First-principles data

r2SCAN predicts that C4SiGe5 in Cm has a density of states within about 0.2 eV of the Fermi level of 0.086 states/eV per atom.

rVV10 predicts that V2CrS6 in P-31m (remark: doubtful: the cell and its end members may not have kept one structure) has an energy of mixing from VS2 and CrS2 in the P-3m1 structure of -2.734 meV/atom.

r²SCAN+rVV10 predicts that MoOBr2I2 in No. 12 (+1.5% isotropic strain within the (001) plane) has a lowest optical phonon at the zone centre (negative if imaginary) of -184.7 cm⁻¹.

AM05 predicts that NaLiSrSiO4 in I-4 (-2% biaxial strain in the (001) plane) has an energy relative to the unstrained cell of 4.373 meV/atom and a mean in-plane stress, positive in tension of -2.901 GPa.

LDA gives KRbH2Cl4 in No. 97 an elastic Debye temperature of 237.4 K.

PBEsol gives Tl3AsSe3 in R3m (at 1.5 GPa) (remark: without LO-TO splitting) a highest zone-center phonon of 235 cm-1.

RPA@r²SCAN gives GaCoRuHf in No. 216 a formation energy of -0.6 eV/atom.

PBEsol predicts that VZr2C in No. 187 (using the Zr2TiC cell parameters) has a density of states within about 0.2 eV of the Fermi level of 1.216 states/eV per atom.

LDA predicts that Cs2CdZn2O4 in C2/m (remark: doubtful: it includes the strain energy of another functional's geometry) has a formation energy of -1.5 eV/atom.

SevenNet-0 (machine-learned potential) predicts that AlFeLa2O6 in No. 87 (-1.5% isotropic strain within the (001) plane) (remark: not the ground state) has an energy relative to the unstrained cell of 4.303 meV/atom and a mean in-plane stress, positive in tension of -3.969 GPa.

HSE06 predicts that Ir5Cr in No. 65 (using the CrCu5 cell parameters) has a density of states within about 0.2 eV of the Fermi level of 0.546 states/eV per atom.

r2SCAN gives Ga2N in No. 166 a density of states within about 0.2 eV of the Fermi level of 0.179 states/eV per atom.

PBEsol gives BiInCdSe in No. 160 a density of states within about 0.2 eV of the Fermi level of 0.079 states/eV per atom.

PBEsol gives Sn2GeSi in C2 (+2.4% uniaxial strain along [100], other dimensions held) a lowest optical phonon at the zone centre (negative if imaginary) of 52.31 cm⁻¹.

PBEsol gives Cd3Mg3Se5Te in No. 156 (ε = -2.4% along [0001], all other strain components zero) (remark: without LO-TO splitting) a highest zone-center phonon of 308 cm-1.

LDA predicts that Sc2Rh6B in Fm-3m (on the lattice of Ti2Rh6B) has a density of states within about 0.2 eV of the Fermi level of 0.538 states/eV per atom.

HSE06 gives SnSr4S5 in No. 166 a volume of 27 Å³/atom.

PBEsol gives Y2BaO3 in No. 12 a formation energy of -2.9 eV/atom.

optB86b-vdW predicts that CuAsTe in No. 164 has a formation energy of 0.0 eV/atom.

HSE06 predicts that PdTaHg in No. 129 has a formation energy of -0.3 eV/atom.

PBEsol predicts that TaMoW3 in I4mm (remark: doubtful) has a Drude plasma energy (along c) of 5.982 eV.

PET-MAD-S 1.6 (machine-learned potential) predicts that TiAl2 in Cmmm (-3% biaxial strain in the (100) plane, other dimensions held) has a lowest optical phonon at the zone centre (negative if imaginary) of 229.2 cm⁻¹.

r2SCAN gives MnP-type PdSi in No. 62 (under uniaxial strain of -2.4% in the [001] direction) (remark: without LO-TO splitting) a highest zone-center phonon of 381 cm-1.

PBEsol gives ZnCd4S4Se in No. 160 a calculated smallest direct gap of 1.014 eV.

r2SCAN gives WPtSrO6 in No. 149 a density of 7.343 g/cm³, a mean distance to the nearest neighbour of 2.003 Å, a lattice constant a of 5.254 Å, a lattice constant c of 5.322 Å and a mean distance from the Sr site to its 6 nearest neighbours of 2.531 Å.

HSE06 predicts that VGeAs in No. 107 (using the NbGeAs cell parameters) has a calculated band gap of 0.0 eV.

r2SCAN predicts that Li2Sr2AsPO8 in No. 38 has a lowest optical phonon at the zone centre (negative if imaginary) of -108.0 cm⁻¹, a mean electronic relative permittivity of 2.704 and a long-wavelength refractive index (mean over directions) of 1.644.

PET-MAD-S 1.6 (machine-learned potential) gives zinc-blende CdS in No. 216 a volume of 25 Å³/atom. When CdS (F-43m) is measured, the volume is 24.81 Å³/atom (diffraction).

LDA predicts that MoO3 in No. 182 has a volume of 12 Å³/atom. Measurements on MoO3 (Pnma) find a volume of 12.69 Å³/atom (diffraction).

HSE06 predicts that ZrS in No. 129 has a volume of 18 Å³/atom. When it is measured, the volume is 19.88 Å³/atom (diffraction).

r2SCAN predicts that Ag4Al3 in Immm (-2% biaxial strain in the (001) plane) has a volume of 16 Å³/atom.

r2SCAN gives CdAg2SiTe4 in No. 121 a density of 5.698 g/cm³, a mean distance to the nearest neighbour of 2.642 Å, a lattice constant a of 6.307 Å, a lattice constant c of 12.70 Å and a mean distance from the Si site to its 4 nearest neighbours of 2.542 Å.